When ZrNiGe (zirconium nickel germanide) [P63mc, hexagonal] is calculated with PET-OMat-S (machine-learned potential), the formation enthalpy is -0.78 eV/atom.
When a (001) surface slab of Ta-Mo compound Ta5Mo2 (roughly 14 Å in thickness, a {310} face of the cubic parent, outermost tantalum substituted with niobium) is calculated with DFT-LDA, the D(E) averaged from about 0.2 eV below to about 0.2 eV above E_F is 0.896 states/eV per atom.
We ran r2SCAN meta-GGA on the (010) facet of Sc3P (scandium phosphide) [Pnma, orthorhombic] (t_film = 12.4 Å) and found that its vacuum work function is 3.21 eV.
When Ge_Zn in wurtz-stannite ZnCu2SiS4 (1 in every 4 substituted) is calculated with HSE06 hybrid DFT, the lattice parameter a is 7.594 Å, the cell parameter along the b axis is 6.415 Å, the lattice constant c is 6.130 Å, the ⟨d_NN⟩ (dopant site, 4-fold coordination) is 2.567 Å and the relative change in volume per atom is 1.854 %.
When CsClF6 [R-3, rhombohedral] is calculated with r2SCAN meta-GGA, the average volume per atom is 17.2 Å^3/atom.
We ran HSE06 hybrid DFT on neutral v_Se in ZnHg2SeTe2 [P3m1, trigonal] (24-atom supercell, referenced to the pure elements) (remark: doubtful: it includes the strain energy of another functional's geometry) and found that its defect formation enthalpy ΔH_f is 1.72 eV.
We ran HSEsol+SOC on the (110) facet of CaTi2WO8 (calcium titanium tungsten oxide) [C2/m, monoclinic] (t_film = 14.1 Å) and found that its calculated band gap E_g is 3.67 eV.
When the (11-20) facet of Fe-Co-Pd compound FeCo5Pd [R3m, rhombohedral] (t_film = 3.8 Å) is calculated with EAM (force field), the specific surface energy is 2.09 J/m^2.
When the (11-20) facet of Au-Ag-Sn compound Au3Ag2Sn3 [P63/mcm, hexagonal] (t_film = 8.2 Å) is calculated with HSE06 hybrid DFT, the calculated band gap E_g is 0.00 eV.
When Cu2ZnSnSe4 [Fmm2] is calculated with DFT (PBEsol), the reflectivity R(λ = 589 nm) is 29.09 %, the optical constant n at 589 nm is 3.106, the extinction coefficient at 589 nm is 0.814, the optical constant n at 193 nm is 1.912 and the extinction coefficient at 193 nm is 2.128.
We ran r2SCAN meta-GGA on neutral v_Zr (next to 1 Sc, 12 Zn and 3 Zr) in Sc-Zr-Zn compound ScZr3Zn8 [P3m1, trigonal] (36-atom supercell, referenced to the pure elements) and found that its defect formation enthalpy ΔH_f is 1.67 eV.
When neutral v_Ni (12-fold site) in Ni5InP (nickel indium phosphide) [P4/mmm, tetragonal] (calculated in a cell of 28 atoms) is calculated with HSE06 hybrid DFT, the D(E) averaged from about 0.4 eV below to about 0.4 eV above E_F is 0.197 states/eV per atom.
When neutral v_La in MnLaNP [P4/nmm, tetragonal] (32-atom supercell, referenced to the pure elements) is calculated with HSE06 hybrid DFT (remark: doubtful: it includes the strain energy of another functional's geometry), the defect formation enthalpy ΔH_f is 4.62 eV.
We ran HISS on the (110) facet of ZnMoO4 (zinc molybdenum oxide) [P2/c, monoclinic] (t_film = 3.6 Å) and found that its calculated band gap E_g is 5.70 eV. When ZnMoO4 (P2/c) is measured, the optical gap is 3.17 eV (at an unstated temperature, by optical absorption, on a powder of microcrystals).
We ran HSE06 hybrid DFT on a neutral Ta-on-W antisite (site 1 of 3) in TaW5 [C2/m] (36-atom cell) and found that its D(E) averaged from about 0.4 eV below to about 0.4 eV above E_F is 0.314 states/eV per atom.
When Pt3Au2Cu2 [P-1] is calculated with DFT (PBEsol), the average volume per atom is 14.6 Å^3/atom.